Computed values

When RbNiMn3O8 [C2/m] is calculated with PBE+U, the ΔHf is -1.75 eV per atom.
When InGaCuO₄ [R3m] is calculated with PW91, the magnetization M is 0.14 μ_B/atom.
When NiPtS2 [P-3m1] is calculated with GGA-PBE, the near-Fermi-level density of states (DOS, window half-width ≈ 0.2 eV) is 0.613 states/eV per atom and the average Fermi velocity is 3.322 10⁵ m/s.
We ran PET-OMat-S (machine-learned potential) on a sheet of MoSSe and found that its lowest optical phonon frequency at Γ (imaginary shown as negative) is 142.6 cm⁻¹.
We ran PBE+D3(BJ) on In₃GaTe₂Se₂ [P3m1] (+1.6% equibiaxial strain in (0001)) and found that its volume is 31.3 A^3/atom.
When EuSnNAs [P3m1] is calculated with GGA-PBE, the ΔHf is 0.00 eV per atom.
We ran vdW-DF-cx on HfZr₃N₄ [Cmmm] (+1.6% equibiaxial strain in (010)) and found that its near-Fermi-level density of states (DOS, window half-width ≈ 0.2 eV) is 0.349 states/eV per atom.
When Hf₃Si₃N₈ [R3̄m] is calculated with PET-OMat-S+D3(BJ) (machine-learned potential), the Hill-averaged shear modulus GH is 78.83 GPa, the Young's modulus (Voigt–Reuss–Hill average) is 212.4 GPa, the c11 is 342.2 GPa, the c12 is 175.7 GPa, the c13 is 151.2 GPa and the c33 is 457.5 GPa.
When Sn₂ZnO₃ [Cmm2] is calculated with SevenNet-0 (machine-learned potential) (remark: doubtful: it relaxed to a cell whose proportions differ from the given one's by over 8%), the volume is 21.2 A^3/atom.
When NbAl2 [Fddd] is calculated with GGA-PBE, the calculated band gap is 0.00 eV.
We ran GGA-PBE on MnCoP [P6̄2m] (-1.2% equibiaxial strain in (0001)) and found that its magnetization M is 1.01 μ_B/atom. Experiment gives unstrained MnCoP (Pnma) a saturation moment per atom of 1.01 μB (powder, magnetization).
We ran GGA-PBE on MgHfSi₂O₇ [C2] and found that its electron effective mass m* is 0.62 m₀.
When MgCdZn₂O₄ [P4̄2m] is calculated with GGA-PBEsol, the calculated lowest direct bandgap is 0.720 eV.
We ran GGA-PBEsol on HgPbO₃ [R32] (+1% equibiaxial strain in (0001)) and found that its strain-induced change in total energy is 1.892 meV atom⁻¹ and its average in-plane stress (tensile positive) is 2.049 GPa.
We ran GGA-PBE on Mg₃Be₃Zn₂S₈ [C2/m] (at 4 gigapascals) and found that its mh* (harmonic average over directions) is 0.585 m₀.
When MoRu [R3̄m] is calculated with GGA-PBEsol, the volume is 14.3 A^3/atom.
When HfTa₂C₃ [Cmcm] is calculated with PET-MAD-S 1.6 (machine-learned potential), the ΔHf is -0.87 eV per atom.
We ran GGA-PBEsol on magnesium oxide [P6₃/mmc] (remark: without LO-TO splitting) and found that its highest Γ-point phonon frequency is 671 cm⁻¹. As measured, MgO (rocksalt, Fm-3m) has a highest zone-centre phonon of 396 cm⁻¹ (single crystal, 300 K, infrared spectroscopic ellipsometry).
When PtCu₅ [P2/m] is calculated with GGA-PBE, the calculated band gap is 0.00 eV.
When SnSiO4 [Pc] (-1% biaxial strain in the (001) plane) is calculated with r²SCAN, the longest Sn bond length in the first coordination shell is 2.202 Å and the perpendicular strain ε⊥ along the (001) normal is 0.412 %.
When elpasolite CLYC is calculated with LDA (remark: without LO-TO splitting), the highest Γ-point phonon frequency is 297 cm⁻¹.
When MnPtNi2 [Pmm2] (-2.4% biaxial strain in the (010) plane, other dimensions held) is calculated with GGA-PBE, the calculated band gap is 0.00 eV.
When Ag₂CuIn [P3m1] (-0.75% equibiaxial strain in (0001)) is calculated with rev-vdW-DF2 (remark: doubtful: the k-mesh, or the interpolation on it, may be too coarse), the near-Fermi-level density of states (DOS, window half-width ≈ 0.2 eV) is 0.296 states/eV per atom.
We ran GGA-PBEsol on KInP₂S₇ [C2] (-1.5% equibiaxial strain in (001)) and found that its electron effective mass m* is 1.14 m₀.
We ran GGA-PBE on HfZr3O8 [C2/c] and found that its volume is 11.5 A^3/atom.
We ran GGA-PBEsol on ZrSnSi2O8 [Immm] (-3% biaxial strain in the (001) plane) and found that its electron effective mass m* is 0.45 m₀.
We ran PBE+U on Ba₂CaMn₃O₉ [Cmm2] and found that its lattice parameter along the a axis is 5.437 Å, its lattice parameter b is 16.20 Å and its lattice constant c is 4.297 Å.
We ran PET-OMat-S (machine-learned potential) on YGaAlN₃ [Cm] and found that its lowest optical phonon frequency at Γ (imaginary shown as negative) is 138.7 cm⁻¹.
We ran GFN1-xTB (tight binding) on Sn3Si5 [Cm] and found that its volume is 25.5 A^3/atom.
We ran PET-OMat-S (machine-learned potential) on IrPtSi₂ [P2₁/m] (-1.2% equibiaxial strain in (001)) and found that its volume is 14.7 A^3/atom.
When Al₄P₂AsSb [Pmm2] (at 3 gigapascals) is calculated with PBE+D3, the calculated band gap is 0.45 eV.
We ran GGA-PBE on Li₄ZrS₃O [Cmc2₁] (uniaxial strain ∥ [100]: +1.6%, transverse dimensions constant) and found that its average nearest-neighbor distance is 2.175 Å, its shortest O–neighbor distance in the first coordination shell is 1.966 Å and its longest O bond length in the first coordination shell is 2.147 Å.